DFT results

cubic InPd3 (space group Pm-3m) was studied in r2SCAN (remark: without LO-TO splitting), where its highest phonon wavenumber at q = 0 (without LO–TO splitting) equals 196 cm⁻¹.

Within GFN1-xTB (tight binding), cubic boron arsenide (space group F-43m) (+1.6% uniaxial strain parallel to [110]) (remark: without LO-TO splitting) is found to have a highest phonon wavenumber at q = 0 (without LO–TO splitting) of 701 cm⁻¹. When unstrained BAs (zinc blende, F-43m) is measured, the highest zone-centre phonon is 698 cm⁻¹ (single crystal, 294 K, Raman spectroscopy).

Within r2SCAN+D3(BJ), orthorhombic AsGa2O8Ta (space group Cmmm) (remark: without LO-TO splitting) is found to have a highest phonon wavenumber at q = 0 (without LO–TO splitting) of 885 cm⁻¹.

Within r2SCAN, orthorhombic Al5As6In (space group C222) (remark: without LO-TO splitting) is found to have a highest phonon wavenumber at q = 0 (without LO–TO splitting) of 385 cm⁻¹.

Within r2SCAN+D3(BJ)-ATM, LN-type zinc metatitanate (-1.5% uniaxial strain parallel to [0001]) (remark: without LO-TO splitting) is found to have a highest phonon wavenumber at q = 0 (without LO–TO splitting) of 791 cm⁻¹.

tetragonal CuHg2InSe4 (space group I-42m) was studied in PBEsol (remark: without LO-TO splitting), where its highest phonon wavenumber at q = 0 (without LO–TO splitting) equals 198 cm⁻¹.

Within PET-OMat-S (machine-learned potential), hexagonal C2SSc4Zn (space group P-6m2) (remark: without LO-TO splitting) is found to have a highest phonon wavenumber at q = 0 (without LO–TO splitting) of 525 cm⁻¹.

Within LDA, tetragonal AlAsGa2P2 (space group I-4m2) (remark: without LO-TO splitting) is found to have a highest phonon wavenumber at q = 0 (without LO–TO splitting) of 436 cm⁻¹.

orthorhombic Ag3AuCa4P4 (space group Imm2) was studied in SevenNet-l3i5 (machine-learned potential) (remark: without LO-TO splitting), where its highest phonon wavenumber at q = 0 (without LO–TO splitting) equals 284 cm⁻¹.

tetragonal MoRh2Ti3 (space group P4/mmm) was studied in PET-OMat-S (machine-learned potential) (remark: without LO-TO splitting), where its highest phonon wavenumber at q = 0 (without LO–TO splitting) equals 296 cm⁻¹.

Within PET-OMat-S (machine-learned potential), orthorhombic Al3Fe6Si2V (space group Cmmm) (+1.6% axial strain along [001] at fixed cross-section) (remark: without LO-TO splitting) is found to have a highest phonon wavenumber at q = 0 (without LO–TO splitting) of 373 cm⁻¹.

Within PBEsol, InAl6Sb3As4 (space group C2/m) (at 4 GPa) (remark: without LO-TO splitting) is found to have a highest phonon wavenumber at q = 0 (without LO–TO splitting) of 295 cm⁻¹.